Q: What does HSE06+D3 give for CdCl$_{2}$·H$_{2}$O (C2/m)?
A: The formation energy is -1.14 eV/atom.
In the lab, CdCl2(H2O) (Pnma) shows a formation enthalpy of -688.4 kJ/mol (298 K).

Task: estimate the r²SCAN+rVV10 result for SnSiO4 (I41/amd).
Answer: formation energy -2.38 eV/atom

Q: What does r²SCAN+rVV10 give for Cs1 Sb3 Sn2 Ti3 (P6/mmm)?
A: The density is 6.11 g/cm³, the energy above competing phases is 72 meV/atom, the cohesive energy is 3.86 eV/atom and the states at Fermi level is 0.58 per eV per atom.

Q: What does r²SCAN+U ΔSCF, scaled to measurement give for ordered CsBa$_{0.5}$Sr$_{0.5}$Br$_{3}$ (P2$_{1}$/c)?
A: The estimated energy of Ce³⁺'s lowest 4f-5d absorption is 3.58 eV.

Q: What does r²SCAN+rVV10 give for PdGaTe4 (P2/m)?
A: The volume is 25.4 Å³/atom.

Task: estimate the r²SCAN+rVV10 result for the (012) surface plane of Hg1 In2 Te2 (P2$_{1}$/m).
Answer: work function 4.51 eV

Task: estimate the DFT-r2SCAN result for Al2 In1 Zr1 (P4/mmm).
Answer: formation energy -0.36 eV/atom

Q: What does r²SCAN+U+rVV10 give for the (10$\bar{2}$) surface plane of B2 Cu3 O6 (P$\bar{1}$)?
A: The ionization energy is 5.57 eV.

Q: What does DFT-r2SCAN give for the (103) surface of PtIr2O6 (P42/mnm)?
A: The surface energy is 1.80 J/m2.

Task: estimate the r²SCAN+U result for Ni3TeO6 (R3).
Answer: largest atomic moment 1.70 μB, magnetisation 0.00 T and lead of parallel spins over the best other order -11 meV per magnetic atom
When Ni3TeO6 (R3) is measured, the ordered moment is 1.93 μB (for Ni, taken as equal on the three Ni sites, at 1.5 K, by neutron diffraction, on a powder).

Q: What does DFT-HSE06 give for ScIn5GaAl5TeS17 (P1)?
A: The calculated band gap is 2.93 eV.

Task: estimate the DFT-r2SCAN result for the (101) surface plane of Ba2 H6 Rh1 (I4/mmm).
Answer: surface energy 0.48 J/m2

Task: estimate the r²SCAN with independent particles and HSE06's gap, at 589 nm result for ordered KTa$_{0.5}$Nb$_{0.5}$O$_{3}$ (P4mm) (gap: HSE06, wavelength: 589, thickness: 500).
Answer: refractive index at 589 nm, if that lies below the direct gap 2.20 and birefringence at 589 nm, if that lies below the direct gap 0.085

Task: estimate the DFT-r2SCAN result for Cs1 Te3 Th2 (P$\bar{3}$m1).
Answer: bulk modulus 40 GPa

Q: What does DFT-r2SCAN give for ordered Ba$_{0.5}$Sr$_{0.5}$Au$_{2}$O$_{4}$ (I$\bar{4}$)?
A: The calculated band gap is 1.84 eV.

Task: estimate the DFT-r2SCAN result for C1 Si3 Y5 (P6$_{3}$/mcm).
Answer: net magnetic moment 0.00 μB/atom

Q: What does DFT-HSE06 give for hexagonal ZnS?
A: The calculated least direct gap is 3.35 eV, the density is 4.05 g/cm³ and the energy above competing phases is -121 meV/atom.
Experiment gives it a band gap of 3.91 eV (2H, 2 K, gap at Gamma) and a density of 4.09 g/cm³ (wurtzite 2H, X-ray density).

Task: estimate the r²SCAN+rVV10, without spin-orbit coupling, over all directions result for orthorhombic LiGaSe$_{2}$.
Answer: mean electron effective mass 0.31 m_e

Task: estimate the DFT-r2SCAN result for Se1 Si4 Zr3 (I$\bar{4}$m2).
Answer: density 5.46 g/cm³, energy above competing phases 9 meV/atom, cohesive energy 5.72 eV/atom and states at Fermi level 0.28 per eV per atom

Q: What does r²SCAN+rVV10 give for Li4HgCdSn2S8 (P1)?
A: The bulk modulus is 22 GPa.

Q: What does DFT-r2SCAN give for the (110) surface plane of Mo1 N18 Ta35 (Cm)?
A: The surface energy is 2.96 J/m2.

Task: estimate the B3LYP result for Ca15 O48 Sn16 Te1 (P1).
Answer: calculated band gap 2.57 eV

Q: What does DFT-r2SCAN give for As1 Ba8 Bi3 Se2 (P2$_{1}$/m)?
A: The volume is 42.4 Å³/atom.

Q: What does DFT-r2SCAN give for O7 Pb1 Sm2 Zr1 (Pmm2)?
A: The formation energy is -3.04 eV/atom.

Task: estimate the DFT-r2SCAN result for Ac4 O10 Sc3 (P2$_{1}$/c).
Answer: density 7.97 g/cm³, energy above competing phases 65 meV/atom, cohesive energy 6.86 eV/atom and states at Fermi level 0.07 per eV per atom

Q: What does DFT-HSE06 give for ordered GeSe$_{0.5}$S$_{0.5}$ (P$\bar{6}$)?
A: The calculated band gap is 1.40 eV.
Experimentally, GeSe0.5S0.5 (alloy, Pnma) has a band gap of 1.28 eV (optical absorption).

Task: estimate the DFT-r2SCAN result for the (103) surface plane of Au4 Ba1 In4 (P4$_{2}$/nmc).
Answer: surface energy 0.69 J/m2

Task: estimate the DFT-r2SCAN result for the (102) surface of MgGeN2 (I-42d).
Answer: surface energy 2.05 J/m2

Q: What does DFT-r2SCAN give for the (310) surface of Zn3BeTe4 (P-43m) (remark: perhaps lowered by a distortion)?
A: The surface energy is 0.48 J/m2.

Task: estimate the r²SCANh result for PdSb32O47 (P1).
Answer: volume 17.3 Å³/atom

Task: estimate the DFT-r2SCAN result for Ge1 Sb1 (R$\bar{3}$m).
Answer: density 5.96 g/cm³, energy above competing phases 148 meV/atom, cohesive energy 3.06 eV/atom and states at Fermi level 0.32 per eV per atom

Q: What does DFT-r2SCAN give for Sc2ZrNi2 (C2/m)?
A: The largest atomic moment is 0.11 μB, the magnetisation is 0.05 T and the size of the spin polarisation at Fermi level is 14 %.